TiNbO4(010) surface (#65), 10.0 Å film / PET-MAD-S 1.6 (machine-learned potential) / surface energy σ: 0.65 J m-2
tetragonal zirconium oxide sulfide / DFT (PBE) / a-axis length: 3.610 Å / cell length c: 6.392 Å
PbSn3O8 (#65) / HSEsol / calculated largest spacing between adjacent energy levels near the Fermi level: 1.738 eV / calculated energy of the lowest unoccupied state relative to the highest occupied state: 1.738 eV
AgAuIn2N2I2 (#5) / DFT (PBE) / average bond length from Au to its 2 closest atoms: 2.091 Å
Hf2Se3S (Cm), sheet, 1 layer / PET-OMat-S+D3(BJ) (machine-learned potential) / cleavage energy Ecl: 0.41 J m-2
Na2CuAgCo4O8 (#2) / HSE06 hybrid DFT / calculated Eg: 2.50 eV
ordered Si0.5Ge0.5O2 (#65), Pd-for-Ge substitution, 1 in 4 / DFT (PBE) / a-axis length: 6.144 Å / lattice parameter b: 6.219 Å / cell length c: 2.830 Å / ⟨d⟩ from the doped site to its 6 NNs: 1.974 Å / volumetric strain based on volume per atom: 1.636 %
Sr2GaTaO6 (P4/mcc) / SevenNet-l3i5 (machine-learned potential) / atomic volume: 12.8 Å^3/atom [observed: Sr2GaTaO6 (I4/m): volume = 12.27 Å³/atom (298 K, diffraction)]